Simulation summary

DFT (PBEsol) predicts that SnHfSrBaO<sub>6</sub> (space group P4<sub>2</sub>/mmc) (-3% equibiaxial strain in (001)) has an out-of-plane strain normal to (001) of 1.740 %.
SCAN gives Hf<sub>2</sub>N<sub>2</sub>O (space group C2/m) (remark: doubtful: it includes the strain energy of another functional's geometry) an E<sub>f</sub> of -2.49 eV/atom.
DFT (PBE) gives Sm6Ni16P7 (space group Fm-3m) a cell length a of 11.74 Å.
GW (G₀W₀@PBE) gives Zn<sub>2</sub>ScSe<sub>3</sub>F (space group P-6m2) (under an applied pressure of 8 GPa) a calculated minimum vertical band gap of 2.492 eV.
PET-OMAD-S (machine-learned potential) gives PtSn<sub>3</sub>S<sub>8</sub> (space group R-3m) (+0.8% equibiaxial strain in (0001)) a lowest ω<sub>opt</sub>(Γ) (< 0 if imaginary) of 56.50 cm⁻¹.
DFT (PBEsol) gives Sc<sub>3</sub>GaO<sub>6</sub> (space group R3) (+1% equibiaxial strain in (0001)) a calculated electronic band gap of 4.20 eV.
DFT-LDA gives YCd3 (space group Fm-3m) (at 2 GPa) a V/N of 20.4 Å³/atom. Measurements on YCd3 (Fm-3m) at ambient pressure find a volume of 25.45 Å³/atom (diffraction).
DFT (PBEsol) gives AuNi<sub>4</sub>La (space group P-6m2) a density ρ of 10.34 g/cc, an average nearest-neighbor distance of 2.541 Å, a cell length a of 5.117 Å, a unit-cell parameter c of 4.040 Å and an average distance from the Au site to its 6 nearest neighbors of 2.548 Å.
DFT (PBEsol) gives WNbTaC<sub>3</sub> (space group P3m1) (uniaxial strain ∥ [0001]: -0.75%) (remark: doubtful: the k-mesh, or the interpolation on it, may be too coarse) a density of states within about 0.2 eV of the Fermi energy of 0.386 states/eV per atom.
DFT (PBEsol) predicts that AlTiBi<sub>2</sub>O<sub>6</sub> (space group Amm2) (uniaxial strain ∥ [010]: -2%) has a net spin moment of 0.05 μB per atom.
DFT (PBEsol) predicts that NbTi<sub>4</sub>N<sub>5</sub> (space group R-3m) (ε = +1.6% along [0001], all other strain components zero) has an average nearest-neighbor distance of 2.122 Å, a minimum first-shell distance around Nb of 2.204 Å and a distance from Nb to its farthest first-shell neighbor of 2.204 Å.
r2SCAN meta-GGA predicts that zinc blende beryllium selenide has a VRH Poisson's ratio of 0.215, a v<sub>L</sub> (polycrystal) of 6.056 km s⁻¹, an aggregate shear-wave velocity V<sub>S</sub> of 3.648 km s⁻¹ and a Debye temperature (elastic) of 464.9 K.
DFT (PBE) gives MgY2Fe2 (space group P4/mbm) a V/N of 21.1 Å³/atom.
DFT (PBEsol) gives MoW<sub>2</sub>O<sub>9</sub> (space group Cmmm) (uniaxial strain ∥ [010]: +1%) a strain energy of 1.486 meV per atom and a σ<sub>uniaxial</sub> (tensile > 0) of 3.493 GPa.
DFT (PBEsol) predicts that CdZn3Se4 (space group P-43m) (on the lattice of CdZn3S4) has an average nearest-neighbor distance of 2.355 Å and an average distance from the Se site to its 4 nearest neighbors of 2.374 Å.
PET-OMAD-S (machine-learned potential) gives PbK<sub>2</sub>ClF<sub>6</sub> (space group Fm-3m) a V/N of 21.1 Å³/atom.
PBE+U gives Ga<sub>8</sub>FeGd<sub>2</sub> (space group P4/mmm) a V/N of 18.6 Å³/atom.
GLLB-SC gives CdZnS2 (space group P3m1) (+0.75% uniaxial strain along [1-100]) an effective mass of electrons of 0.18 m_0.
DFT (PBEsol) predicts that CoPtPdZn (space group Pmm2) (remark: doubtful: it includes the strain energy of another functional's geometry) has an E<sub>f</sub> of -0.21 eV/atom.
PBE+D3(BJ) predicts that Sn<sub>2</sub>SeTe<sub>3</sub> (space group P3m1) has a V/N of 29.4 Å³/atom.
r2SCAN meta-GGA gives AlIn<sub>3</sub>P<sub>3</sub>As (space group P3m1) (uniaxial strain ∥ [0001]: +0.75%) an effective mass of electrons of 0.10 m_0.
DFT (PBEsol) gives lithium orthovanadate (space group Pmn2<sub>1</sub>) (under an applied pressure of 3 GPa) a cell length a of 6.231 Å, a b-axis length of 5.362 Å, a unit-cell parameter c of 4.827 Å, a density ρ of 2.796 g/cc, an average nearest-neighbor distance of 1.792 Å and a minimum first-shell distance around V of 1.709 Å. In the lab, Li3VO4 (Pmn21) shows a = 6.326, b = 5.446, c = 4.947 Å (diffraction, on the paper's own axes).
DFT-LDA gives Hg3ZnTe4 (space group P-4m2) (+1.2% biaxial strain in the (001) plane) a strain energy of 1.289 meV per atom and a mean in-plane stress (negative in compression) of 0.544 GPa.
PBE+D3(BJ) gives BiAgPI (space group R3m) a lowest ω<sub>opt</sub>(Γ) (< 0 if imaginary) of 57.25 cm⁻¹.
DFT (PBE) predicts that lithium bismuthate (space group R-3) has an E<sub>f</sub> of -1.18 eV/atom.
PET-OMAD-S (machine-learned potential) predicts that zinc germanium nitride (space group R-3m) has a bulk modulus K of 212 GPa.
r2SCAN meta-GGA gives Pd<sub>2</sub>NI (space group P4<sub>2</sub>) a density of states within about 0.4 eV of the Fermi energy of 0.668 states/eV per atom.
r2SCAN meta-GGA gives TaTiWMo (space group Pmmn) (+3% uniaxial strain along [100]) a cell length a of 3.310 Å, a b-axis length of 4.555 Å, a unit-cell parameter c of 8.779 Å, a density ρ of 12.76 g/cc, an average nearest-neighbor distance of 2.716 Å and a minimum first-shell distance around Ta of 2.746 Å.
PET-OMat-S (machine-learned potential) gives Sn<sub>2</sub>S<sub>3</sub>Se (space group Imm2) (-0.75% equibiaxial strain in (001)) a V/N of 24.9 Å³/atom.
r2SCAN meta-GGA predicts that molybdenum phosphide (space group P6<sub>3</sub>/mmc) (+1.5% equibiaxial strain in (10-10)) has a density of states within about 0.2 eV of the Fermi energy of 0.406 states/eV per atom.
optB86b-vdW predicts that AgAuNb<sub>2</sub>Sc<sub>2</sub> (space group P1) (P1 site ordering) has a calculated electronic band gap of 0.00 eV.
PBE+U gives Mn<sub>2</sub>Rb<sub>6</sub>O<sub>7</sub> (space group P2<sub>1</sub>/c) a net spin moment of 0.00 μB per atom.